Calculated properties

CoAu₅ in Cmmm, #65 | HISS (remark: not the ground state) | calculated band-gap energy 0.00 eV
Al₂S₂Se in I4₁md, #109, constrained to the Ga₂S₂Se lattice | optB88-vdW | calculated band-gap energy 2.92 eV
VPt in Pm3̄m, #221 | WC | calculated band-gap energy 0.00 eV
ordered Ga₀.₅Al₀.₅Te₀.₁₂₅Se₀.₈₇₅ in P3m1, #156, under uniaxial strain of +2% in the [112̄0] direction, other dimensions fixed | r2SCAN+D3(BJ) | calculated band-gap energy 1.01 eV
MgHfN₂ in R3̄m, #166 | TM | calculated band-gap energy 1.22 eV
NaAlSe2 in C2/c, -1.6% biaxial strain in the (001) plane | GLLB-SC | calculated band-gap energy 4.92 eV
PbSnS₂ in R3̄m, #166 | TM | calculated band-gap energy 0.00 eV; vs observed: PbSnS2 (Pnma): optical gap = 1.05 eV
NiCu₂Sn in Amm2, #38 | AM05 | calculated band-gap energy 0.00 eV
Ti₄InSiC₂ in P6̄m2, #187 | HSE06 | calculated band-gap energy 0.00 eV
Ti₆AgSb₂ in P6̄2m, #189 | HSE06 | calculated band-gap energy 0.00 eV
Pd₅Au₂Cu in I4/mmm, #139 | vdW-DF-cx | calculated band-gap energy 0.00 eV
ordered Zr₀.₅Ti₀.₅GeO₄ in Immm, #71, under 2.5 GPa | DD-r2SCANH | calculated band-gap energy 3.89 eV
La₆SbPSe₄ in C2/m, #12, constrained to the La₆AsPSe₄ lattice | HSE06 | calculated band-gap energy 0.00 eV
C49 TiSi₂ in Cmcm, #63, under uniaxial strain of +4.5% in the [001] direction, other dimensions fixed | HSE06 | calculated band-gap energy 0.00 eV; vs observed: unstrained TiSi2 (C49, Cmcm): band gap = 0 eV (metallic, no gap)
SrZnO₂ in P4/mmm, #123 | HSE12s (remark: doubtful) | calculated band-gap energy 1.04 eV; vs observed: SrZnO2 (Pnma): band gap = 3.95 eV (nanostructure, optical absorption edge)
ordered Cs₀.₅Rb₀.₅Na₂CuS₂ in Cmmm, #65 | GW (G0W0 from r2SCAN) | calculated band-gap energy 3.63 eV
ordered In₀.₄Al₀.₆P in I4̄m2, #119 | LDA | calculated band-gap energy 1.43 eV
MnRuNiGa in I4̄m2, #119 | PBEsol+DMFT | calculated band-gap energy 0.00 eV
Mo2GaC in R3m | HSE06 | calculated band-gap energy 0.00 eV; vs observed: Mo2GaC (MAX phase, P63/mmc): band gap = 0 eV (a metal, no gap)
Y₂Se₃ in R3̄c, #167 | DD-r2SCANH+SOC | calculated band-gap energy 3.17 eV
HfTaMn₂ in P4/mmm, #123 | optB86b-vdW | calculated band-gap energy 0.00 eV
Ta3NbMo2 in P4/mmm | HISS+SOC | calculated band-gap energy 0.00 eV
NaIF₂ in P6₃/mmc, #194 | PBEsol+D3(BJ) | calculated band-gap energy 0.20 eV
SeO2 in Ama2 | HSE06 | calculated band-gap energy 5.01 eV